| Crystal | Space group | Case | Method | Volume [Å3/atom] | measured |
|---|---|---|---|---|---|
| copper manganese tin selenide | Pmm2 | - | CHGNet 0.3.0 (machine-learned potential) | 24.1 | - |
| GaAl4P5 | I-4m2 | +0.5% biaxial strain in the (001) plane | GFN1-xTB (tight binding) | 21.7 | - |
| Hf2HF | P-4m2 | at 6 GPa | MACE-MPA-0 (machine-learned potential) | 13.7 | - |
| Hf3S4Se2 | P-3m1 | P-3m1 order with 33% unlike pairs | PBE+D3(BJ) | 22.4 | - |
| VTiC2 | P4/mmm | - | PBEsol | 9.3 | - |
| ordered In0.4Ga0.4Al0.2Sb | Imm2 | +1.5% biaxial strain in the (001) plane | PBE | 33.0 | - |
| In2ScAlAs4 | P3m1 | - | PBEsol | 26.8 | - |
| Ti8C5 (titanium carbide) | R-3m | - | PBE | 12.4 | - |
| HfTi4NbC6 (hafnium titanium niobium carbide) | P3m1 | - | PET-MAD-S 1.6 (machine-learned potential) | 10.8 | - |
| lead scandium tantalate | P4/mmm | - | SevenNet-0 (machine-learned potential) | 13.8 | - |
| GaAl2B2As5 | Imm2 | - | LDA | 18.4 | - |
| SnSi5C6 | P3m1 | - | r2SCAN | 11.2 | - |
| B2NP | R3m | -1% biaxial strain in the (0001) plane | LDA | 8.4 | - |
| ordered ZnSe0.5Te0.5 | P3m1 | - | PET-MAD-S 1.6 (machine-learned potential) | 25.6 | - |
| Au-Cd compound Au3Cd | P63/mmc | - | PET-MAD-S 1.6 (machine-learned potential) | 18.2 | Au3Cd (P4/mmm): volume = 17.46 Å³/atom (diffraction) |
| NiSe2 | Pa-3 | - | LDA | 16.1 | volume = 17.65 Å³/atom (diffraction) |
| Bi4NO4Cl | C2/m | - | SevenNet-0 (machine-learned potential) | 18.9 | - |
| Fe-Co-Ni compound FeCoNi6 | R-3m | - | PBEsol | 10.6 | - |
| TaSi2CGe2 | P3m1 | - | PET-OMat-S (machine-learned potential) | 18.1 | - |
| Zn7S4Se3 | R3m | +2.4% biaxial strain in the (0001) plane | MACE-MPA-0 (machine-learned potential) | 22.4 | - |
| Cr-Au compound CrAu4 | I4/m | -0.5% uniaxial strain along [100] | MACE-MPA-0 (machine-learned potential) | 17.6 | - |
| CsPbBr2Cl | P4/mmm | - | WC | 39.4 | - |
| Ge5SiN8 | R-3m | -1.5% biaxial strain in the (0001) plane | PET-OMat-S+D3(BJ) (machine-learned potential) | 9.4 | - |
| TaNb2P3 | Fdd2 | - | PET-OMAD-S (machine-learned potential) | 15.5 | - |